Calculated properties

r²SCAN run on BaGeO₆S (P2₁/c) finished: crystal density = 4.26 g/cm^3, energy relative to the most stable decomposition products = 77 meV atom⁻¹, atomisation energy per atom = 5.04 eV atom⁻¹
PBEsol+DMFT at 600 K with U = 6.7 eV and a fixed double counting run on NiCo₁₂ (R3̄), u: 6.7, double counting: fixed, bands: pbesol, kelvin: 600 finished: DMFT magnetic-ion character of the band-edge states (lesser of the two edge values, 0 if there is no gap or a broad band defines it) = 0.00 %
r²SCAN+rVV10 run on La₂CaAs₂Te (P3m1) finished: shear modulus of elasticity = 36 GPa, Young's modulus = 88 GPa
r²SCAN run on InZnGeN₃ (P2₁) finished: heat of formation = -0.2 eV atom⁻¹
r²SCAN+U run on HfNi₂O₅ (P2₁/c) (remark: the magnetic order is undecided) finished: largest atom-resolved magnetic moment = 1.66 Bohr magnetons, spontaneous magnetization = 0.14 T, modulus of the electron spin polarization P(EF) = 100 %, energy of the lowest non-ferromagnetic order relative to the ferromagnetic state = -21 meV per magnetic atom
r²SCAN run on MnHf2TaN5 (Cmcm) finished: largest atom-resolved magnetic moment = 3.94 Bohr magnetons, spontaneous magnetization = 0.00 T, modulus of the electron spin polarization P(EF) = 0.00 %, energy of the lowest non-ferromagnetic order relative to the ferromagnetic state = -47 meV per magnetic atom
r²SCAN+U+rVV10 run on Ni2O(OH)2 (R-3m) finished: bulk elastic modulus = 98 GPa
r²SCAN+rVV10 run on alpha-silver gallate (R3̄m) finished: crystal density = 7.35 g/cm^3, energy relative to the most stable decomposition products = -67 meV atom⁻¹, atomisation energy per atom = 4.44 eV atom⁻¹
r²SCAN run on FeAl (P21/m) finished: stabilisation energy of spiral magnetic order with respect to the lowest-energy collinear order = 0.0 meV per magnetic atom, spin-spiral twist rate q = 0 ° per nm, canting angle from collinear alignment of the spin spiral's closest spins that rotate relative to each other = 0.00 deg, proportion of the spin-twist energy penalty cancelled by competing interactions = 25 %
r²SCAN run on SnAlIn₂Ba (I4mm) finished: heat of formation = -0.4 eV atom⁻¹
PBEsol run on NiCo (P3̄m1) finished: shear modulus of elasticity = 120 GPa, Young's modulus = 308 GPa [measured: NiCo (fcc, Fm-3m): shear modulus 69.6 GPa, Young's modulus 183.4 GPa (tensile test)]
r²SCAN run on Zn4CO (P21) finished: heat of formation = -0.4 eV atom⁻¹
r²SCAN run on Ni₉Ge (P4/mmm) (remark: the magnetic order is undecided) finished: net spin moment = 0.5 μB/atom
r²SCAN run on BeMn (Pm3̄m) finished: net spin moment = 1.4 μB/atom
r²SCAN+rVV10 run on GeTa₂Te₄ (P2₁/c), spin polarisation off finished: heat of formation = -0.4 eV atom⁻¹
r²SCAN+rVV10 run on PtSi2As4 (P1), no spin finished: heat of formation = -0.3 eV atom⁻¹
PBEsol+DMFT at 600 K with a fixed double counting run on PtNi₈ (I4/mmm), double counting: fixed, bands: pbesol, kelvin: 600 finished: DMFT magnetic-ion character of the band-edge states (lesser of the two edge values, 0 if there is no gap or a broad band defines it) = 0.00 %
r²SCAN+U run on LiFeP2O7 (Aem2) finished: calculated electronic band gap = 2.9 eV [measured: LiFeP2O7 (P21): optical gap 2.58 eV (single crystal, absorption edge in optical transmission)]
r²SCAN run on Co2TiSi (P63/mmc) finished: net spin moment = 0.0 μB/atom [measured: Co2TiSi (L2_1 Heusler, Fm-3m): saturation moment per atom 0.49 μB (5 K, SQUID magnetometry)]
r²SCAN run on MnSiO₄ (I4₁md) finished: largest atom-resolved magnetic moment = 2.41 Bohr magnetons, spontaneous magnetization = 0.00 T, energy of the lowest non-ferromagnetic order relative to the ferromagnetic state = -27 meV per magnetic atom
r²SCAN run on thorium(IV) carbide (P3m1) finished: mean atomic volume = 19 Å³ per atom [measured: ThC (Fm-3m): volume 24.46 Å³/atom (diffraction)]
r²SCAN run on Sc₄N (R3̄m) finished: mean atomic volume = 19 Å³ per atom
r²SCAN+rVV10 run on Mo₄Y₂BaO₁₆ (C2/c) finished: net spin moment = 0.0 μB/atom
r²SCAN run on Ru₂NaRb₂CsO₈ (P3̄m1) finished: crystal density = 4.19 g/cm^3, energy relative to the most stable decomposition products = -2 meV atom⁻¹, atomisation energy per atom = 4.23 eV atom⁻¹
r²SCAN run on Fe₅CuN₄ (P4̄m2) finished: largest atom-resolved magnetic moment = 3.13 Bohr magnetons, spontaneous magnetization = 0.30 T, modulus of the electron spin polarization P(EF) = 20 %, energy of the lowest non-ferromagnetic order relative to the ferromagnetic state = -165 meV per magnetic atom
HSE06 run on zinc silicon nitride (R3̄m) finished: calculated electronic band gap = 3.8 eV
r²SCAN run on TaInF₃ (Cmcm) finished: heat of formation = -2.3 eV atom⁻¹
HSE06 run on Zr₂Li₇O₉ (Cm) finished: calculated direct band gap = 4.53 eV
r²SCAN+rVV10 run on GaHfSbO6 (P21/c) finished: crystal density = 8.01 g/cm^3, energy relative to the most stable decomposition products = 47 meV atom⁻¹, atomisation energy per atom = 5.78 eV atom⁻¹
r²SCAN+U run on MoIn₂O₅ (P1) finished: heat of formation = -1.9 eV atom⁻¹
r²SCAN+rVV10 run on WTaAlO₇ (P2₁/c) finished: crystal density = 7.79 g/cm^3, energy relative to the most stable decomposition products = 42 meV atom⁻¹, atomisation energy per atom = 6.89 eV atom⁻¹
r²SCAN run on MoGaZn₂O₅ (P3m1) finished: largest atom-resolved magnetic moment = 1.69 Bohr magnetons, spontaneous magnetization = 0.00 T, energy of the lowest non-ferromagnetic order relative to the ferromagnetic state = -103 meV per magnetic atom